{"formula": "Ag2Al2La", "sg": "I4/mmm, No. 139", "case": "under uniaxial strain of +2% in the [110] direction", "xc": "PBEsol", "near-Fermi-level density of states (DOS, window half-width ≈ 0.2 eV) [states/eV per atom]": 0.610, "strain energy E_s [meV/atom]": 1.546, "tension-positive uniaxial stress [GPa]": 1.244}
{"formula": "CdZn4Te5", "sg": "I-4m2", "xc": "HSE06", "calculated bandgap energy [eV]": 2.02}
{"formula": "Ag3Al2La", "sg": "Cmmm, No. 65", "lab value": "Ag3Al2La (P6/mmm): volume 20.21 Å³/atom (diffraction)", "xc": "HSE06", "volume [A^3/atom]": 20.4}
{"formula": "ordered Cd0.6Mg0.4S0.2Se0.8", "sg": "R3m, No. 160", "xc": "r2SCAN", "lowest optical phonon frequency at Γ (imaginary shown as negative) [cm⁻¹]": 27.07}
{"formula": "Al5As3GaN3", "sg": "P3m1, No. 156", "case": "in the GaAl5N3P3 lattice", "xc": "PBEsol", "near-Fermi-level density of states (DOS, window half-width ≈ 0.4 eV) [states/eV per atom]": 0.139}
{"formula": "ordered Mg0.25Hg0.25Zn0.5Te", "sg": "P-4m2, No. 115", "xc": "M11-L", "electron effective mass m* [m0]": 0.19}
{"formula": "rhombohedral KNbO3", "case": "under biaxial strain of +1.6% in the (11-20) plane", "lab value": "unstrained KNbO3 (R3m): highest zone-centre phonon 600 cm⁻¹ (A1(TO) frequency)", "xc": "r2SCAN", "remark": "without LO-TO splitting", "highest optical phonon frequency at Γ [cm⁻¹]": 609}
{"formula": "HfS6TiZr", "sg": "P3m1, No. 156", "xc": "rVV10", "a [Å]": 3.614, "lattice constant c [Å]": 17.37, "D_calc [g cm⁻³]": 4.309, "mean nearest-neighbour (NN) spacing [Å]": 2.538, "shortest Ti nearest-neighbour distance [Å]": 2.485, "longest Ti–X distance (X = first-shell neighbor) [Å]": 2.485}
{"formula": "GaZr3", "sg": "Pmmn, No. 59", "case": "in the Ti3Ga lattice", "xc": "r2SCAN", "near-Fermi-level density of states (DOS, window half-width ≈ 0.2 eV) [states/eV per atom]": 0.913}
{"formula": "AuLaYZn", "sg": "F-43m, No. 216", "xc": "PET-MAD-S 1.6 (machine-learned potential)", "remark": "without LO-TO splitting", "highest optical phonon frequency at Γ [cm⁻¹]": 129}
{"formula": "AlBi2O6Ru", "sg": "R-3, No. 148", "xc": "LDA", "near-Fermi-level density of states (DOS, window half-width ≈ 0.4 eV) [states/eV per atom]": 0.443, "electron spin polarization in an energy window around E_F [%]": -45.04, "largest on-site spin moment [μ_B]": 0.719}
{"formula": "Al2NbNi", "sg": "Pmmn, No. 59", "xc": "HSEsol", "calculated bandgap energy [eV]": 0.00}